{"formula": "orthorhombic CuZnO₂", "sg": "Pmma", "case": "(110)-oriented surface, 5.9 Å slab", "xc": "DFT-PBEsol", "work function [eV]": 4.98}
{"formula": "orthorhombic MoReSe₄", "sg": "Pmma", "case": "two-dimensional crystal, 2-layer stack", "xc": "DFT-PBE", "work function [eV]": 4.16}
{"formula": "TaRhTe₂S₂", "case": "two-dimensional crystal", "xc": "DFT-PBE", "work function [eV]": 4.66}
{"formula": "hexagonal WSi2", "sg": "P6422", "case": "(0001) surface, 11.1 Å film", "measured": "WSi2 (I4/mmm): work function 4.62 eV", "xc": "DFT-PBE", "work function [eV]": 4.36}
{"formula": "zincblende FeN", "case": "(110)-oriented surface, 8.9 Å slab", "xc": "DFT-PBEsol", "remark": "doubtful", "work function [eV]": 5.07}
{"formula": "SrPd2As2", "sg": "I4/mmm", "case": "(100) surface, 6.5 Å film", "xc": "DFT (LDA)", "work function [eV]": 4.12}
{"formula": "K", "case": "(111) surface slab, thickness of about 12 Å, with substitution of the outermost K by Na", "xc": "DFT (LDA)", "work function [eV]": 2.40}
{"formula": "monoclinic IrCoSi₂", "sg": "P2₁", "case": "(001)-oriented surface, 9.2 Å slab", "xc": "revPBE", "work function [eV]": 4.51}
{"formula": "rock-salt TiC", "sg": "Fm-3m", "case": "(001) surface, 8.6 Å film", "measured": "work function 3.8 eV ((001) face, experiment quoted from Oshima et al.)", "xc": "DFT (r2SCAN)", "work function [eV]": 4.45}
{"formula": "Bi", "case": "(112̄0) surface slab, thickness t ≈ 12 Å", "xc": "DFT-PBE", "work function [eV]": 4.24}
{"formula": "monoclinic TiVP₂Te₆", "sg": "C2", "case": "two-dimensional crystal, 1 ML", "xc": "hybrid DFT (HSE06)", "remark": "doubtful: this k-mesh is coarse for a metal", "work function [eV]": 4.51}
{"formula": "tetragonal RuPd₂NiGe₂", "sg": "P4/nmm", "case": "(100)-oriented surface, 3.6 Å slab", "xc": "DFT-PBEsol", "work function [eV]": 4.82}
{"formula": "V2AlC MAX phase", "sg": "P63/mmc", "case": "(10-10) surface, 7.6 Å film", "xc": "DFT (LDA)", "work function [eV]": 4.18}
{"formula": "GaAl₃", "case": "(100) surface slab, roughly 13 Å in thickness, a {211} face of the cubic parent, outermost gallium substituted with indium", "xc": "vdW-DF-cx", "work function [eV]": 4.06}
{"formula": "orthorhombic LaAu", "sg": "Cmcm", "case": "(010)-oriented surface, 22.7 Å slab", "xc": "DFT-PBEsol", "work function [eV]": 2.74}
{"formula": "Ti3Ag", "sg": "Pm-3m", "case": "(111) surface, 4.7 Å film", "xc": "DFT-PBEsol", "work function [eV]": 4.22}